Simulation summary

Within WC, CaCl2 [P42/mnm] is found to have a volume per atom of 27.9 Å³ per atom. In experiments on CaCl2 (Pnnm), the volume is 28.09 Å³/atom (diffraction).
ordered AlAs<sub>0.75</sub>P<sub>0.25</sub> [P-43m] was studied in PBE+D3(BJ), where its volume per atom equals 22.2 Å³ per atom.
Within DFT-PBEsol, TaNb4C5 [P-6m2] is found to have a density of 8.971 g cm⁻³, a mean NN distance of 2.256 Å, a lattice constant a of 3.027 Å, a c of 14.29 Å and a mean bond length between the C site and its 6 nearest neighbours of 2.257 Å.
BiKLaO<sub>6</sub>Ta [P4mm] was studied in DFT-PBE, where its E<sub>form</sub> equals -2.45 eV atom⁻¹.
Within rev-vdW-DF2, ordered NiCl<sub>1.5</sub>Br<sub>0.5</sub> [C2/m] (+1% biaxial strain in the (001) plane) is found to have a lattice constant a of 12.22 Å, a lattice constant b of 7.064 Å, a c of 6.085 Å, a density of 4.038 g cm⁻³, a mean NN distance of 2.418 Å and a shortest Ni–neighbor distance in the first coordination shell of 2.395 Å.
rock-salt neodymium monosulfide (-2% biaxial strain in the (001) plane) was studied in PET-OMat-S (machine-learned potential), where its volume per atom equals 23.0 Å³ per atom. In experiments on unstrained NdS (Fm-3m), the volume is 23.16 Å³/atom (diffraction).
Within PBE+D3(BJ), Ta2Mo2O11 [R-3m] (+1.5% uniaxial strain along [11-20]) is found to have a strain-induced change in total energy of 1.226 meV per atom and a longitudinal stress in uniaxial tension (+) or compression (−) of 1.732 GPa.
Within DFT-r2SCAN, ordered Zr<sub>1.5</sub>Hf<sub>1.5</sub>N<sub>4</sub> [Imm2] is found to have a conduction-band effective mass of 0.30 m₀.
Within DFT (LDA), S<sub>2</sub>Se<sub>2</sub>SnV [P3m1] is found to have a DOS within ~0.2 eV of E<sub>F</sub> of 0.398 states/eV per atom, a spin polarisation in the vicinity of the Fermi level of 81.32 % and a highest spin magnetic moment among all atomic sites of 1.071 μB.
NiSi<sub>4</sub>Ti [Amm2] was studied in DFT (LDA) (remark: doubtful: it includes the strain energy of another functional's geometry), where its E<sub>form</sub> equals -0.30 eV atom⁻¹.
Within DFT (LDA), bismuth oxyselenide [I4/mmm] is found to have a calculated VBM–CBM gap of 0.31 eV.
Within HSE06@PBE, a sheet of SnSe2 (+2.4% biaxial strain in its plane) is found to have a VBM depth below vacuum of 6.70 eV.